First-principles data

Ru₂O₅ [C2/m] by PBEsol → formation energy -0.90 eV/atom
MoCoGe [Pnma] by r2SCAN → formation energy -0.06 eV/atom
Ca₂SnSe₄ [Pbam] by r2SCAN+SOC (remark: doubtful: it includes the strain energy of another functional's geometry) → formation energy -1.46 eV/atom
SnGeO4 [C2/m] by r2SCAN+D3(BJ) → formation energy -1.75 eV/atom
Hf₆N₅ [C2/m] by SOGGA (remark: doubtful: it includes the strain energy of another functional's geometry) → formation energy -1.83 eV/atom
Zr₂Al₃ [Fdd2] by HSE06 (remark: doubtful: it includes the strain energy of another functional's geometry) → formation energy -0.60 eV/atom [expt.: formation enthalpy = -298 kJ/mol (orthorhombic Al3Zr2 type (oF40), 298 K, solution calorimetry in liquid Al)]
Rb₄Hg₂O [C2/m] by MACE-MPA-0 (machine-learned potential) (remark: doubtful: it relaxed to a cell whose proportions differ from the given one's by over 8%) → formation energy -0.56 eV/atom
SrRu₂O₆ [P-31m] by MACE-MPA-0+D3(BJ) (machine-learned potential) → formation energy -1.60 eV/atom
Ba₃RuPd₄Au₄ [P2] by r2SCAN → formation energy -0.43 eV/atom
Ni₂GeSi [P2₁/m] by PBEsol → formation energy -0.48 eV/atom
FeCoNi₃ [Cmcm] by MACE-MPA-0 (machine-learned potential) → formation energy -0.05 eV/atom
In₈Te₂Se₃S₃ [Cm] by HSE06+D3(BJ) (remark: doubtful: it includes the strain energy of another functional's geometry) → formation energy -0.55 eV/atom
Hf₂SnSe₅Te [Cm] by r2SCAN+D3(BJ) → formation energy -1.08 eV/atom
Be₂Zn₂Te₃Se [Pm] by PET-MAD-S 1.6+D3(BJ) (machine-learned potential) → formation energy -0.56 eV/atom
strontium selenite [P2₁/m] by HSE06 (remark: doubtful: it includes the strain energy of another functional's geometry) → formation energy -1.95 eV/atom [expt.: SrSeO3 (phase not stated): formation enthalpy = -250.4 kcal/mol (298 K)]
SnPb2Se4 [Cm] by rVV10 → formation energy -0.39 eV/atom
FePd₂Cu [P4/mmm] by optPBE-vdW (remark: doubtful: it includes the strain energy of another functional's geometry) → formation energy -0.08 eV/atom
Sc₆FeCoAg₄ [Amm2] by LDA (remark: doubtful: it includes the strain energy of another functional's geometry) → formation energy -0.29 eV/atom
Ti4NbGa3 [I4/mmm] by r2SCAN+SOC (remark: doubtful: it includes the strain energy of another functional's geometry) → formation energy -0.46 eV/atom
MgZrAl [P-62m] by PBEsol → formation energy -0.22 eV/atom
TiIr2 [Pnma] by MACE-MPA-0 (machine-learned potential) → formation energy -0.74 eV/atom
Zn₄SeTe₂S [Cm] by PBEsol → formation energy -0.52 eV/atom
Cu₂SiSe₃ [Cc] by PET-OMAD-S (machine-learned potential) → formation energy -0.28 eV/atom
Li₂CaAg₂As₂ [R-3m] by SCAN+rVV10 (remark: doubtful: it includes the strain energy of another functional's geometry) → formation energy -0.70 eV/atom